First-principles data

At the revPBE level, GaAlSb2 [P3m1] shows a volume of 31 Å³ per atom.
At the DFT-PBEsol level, PdAu3 [I4/mmm] (-1.5% uniaxial strain along [001]) shows a volume of 16 Å³ per atom.
According to PET-OMat-S (machine-learned potential), hexagonal NiSe [P63/mmc] (at 3 GPa) has a volume of 15 Å³ per atom. Experiment gives NiSe (P63/mmc) at ambient pressure a volume of 15.55 Å³/atom (diffraction).
According to optB88-vdW, MoW3 [Ama2] has a volume of 16 Å³ per atom.
According to DFT (LDA), B2PSb [R3m] (at 8 GPa) has a volume of 13 Å³ per atom.
According to GFN1-xTB (tight binding), Sn4Ge9Si3 [Cm] (-3% biaxial strain in the (100) plane) has a volume of 24 Å³ per atom.
According to DFT-PBEsol, CdHgS2 [P-4m2] has a volume of 25 Å³ per atom.
At the DFT-PBEsol level, Hg2SSe [P-4m2] (+1% uniaxial strain along [001]) shows a volume of 27 Å³ per atom.
At the PET-OMAD-S (machine-learned potential) level, Tl3AsS3 [R3m] (at 1 GPa) shows a volume of 25 Å³ per atom. Measurements on Tl3AsS3 (R3m) at ambient pressure find a volume of 26.41 Å³/atom (diffraction).
According to DFT-PBEsol, ZrMoS5 [I4mm] (at 4 GPa) has a volume of 23 Å³ per atom.
According to PET-MAD-S 1.6+D3(BJ) (machine-learned potential), Li2ScBiS4 [C2/m] has a volume of 19 Å³ per atom.
At the PET-OMat-S (machine-learned potential) level, BiFeO2S [P4mm] (+3% uniaxial strain along [110]) shows a volume of 17 Å³ per atom.
At the DFT-PBEsol level, HfSiO4 [F-43m] shows a volume of 23 Å³ per atom. Measurements on HfSiO4 (I41/amd) find a volume of 10.73 Å³/atom (diffraction).
At the PET-MAD-S 1.6 (machine-learned potential) level, In2B3N5 [C2] shows a volume of 9 Å³ per atom.
According to SevenNet-0 (machine-learned potential), In2PAs [P3m1] has a volume of 28 Å³ per atom.
At the DFT-PBE level, zinc blende GaN shows a volume of 12 Å³ per atom. In experiments on GaN (P63mc), the volume is 11.52 Å³/atom (diffraction).
At the DFT (LDA) level, wurtzite HgSe shows a volume of 28 Å³ per atom. When HgSe (F-43m) is measured, the volume is 28.15 Å³/atom (diffraction).
At the MACE-MPA-0 (machine-learned potential) level, CoNi4Si10 [I4/m] shows a volume of 13 Å³ per atom.
According to vdW-DF-cx, MnFe2Co2Ni7 [P-4m2] has a volume of 11 Å³ per atom.
At the DFT-PBE level, CuInSe2 [P-4m2] shows a volume of 25 Å³ per atom. In experiments on CuInSe2 (I-42d), the volume is 24.29 Å³/atom (diffraction).
According to PET-MAD-S 1.6+D3(BJ) (machine-learned potential), SnS2 [I-42d] has a volume of 27 Å³ per atom.
At the MACE-MPA-0 (machine-learned potential) level, Pt2PdNiSi4 [Pm] (+0.75% biaxial strain in the (001) plane) shows a volume of 14 Å³ per atom.
According to MACE-MPA-0 (machine-learned potential), V2CoAu [P4/mmm] has a volume of 14 Å³ per atom.
According to PET-MAD-S 1.6 (machine-learned potential), SrMgHfZrO6 [Pmm2] (at 2 GPa) has a volume of 14 Å³ per atom.
According to PET-OMat-S (machine-learned potential), MoO2Se [P4/mmm] has a volume of 18 Å³ per atom.
According to MACE-MPA-0 (machine-learned potential), Li2MnF6 [P42/mnm] (-0.8% biaxial strain in the (001) plane) has a volume of 11 Å³ per atom. In the lab, unstrained Li2MnF6 (P-3m1) shows a volume of 10.44 Å³/atom (diffraction).
At the MACE-MPA-0 (machine-learned potential) level, LaPt3B [P6/mmm] (-0.8% biaxial strain in the (0001) plane) shows a volume of 17 Å³ per atom.
At the DFT (LDA) level, SiSn [Pm-3m] shows a volume of 20 Å³ per atom.
At the rSCAN level, ScGaAl2O6 [Cm] shows a volume of 11 Å³ per atom.
According to DFT-PBE, Sr2TiMoO6 [I4/m] (-4.5% uniaxial strain along [100]) has a volume of 12 Å³ per atom.
At the DFT (LDA) level, MoP [P-6m2] (at 5 GPa) shows a volume of 14 Å³ per atom. In experiments on MoP (P-6m2) at ambient pressure, the volume is 14.35 Å³/atom (diffraction).
According to PBE+D3(BJ), W2Se3Te [P-3m1] has a volume of 21 Å³ per atom.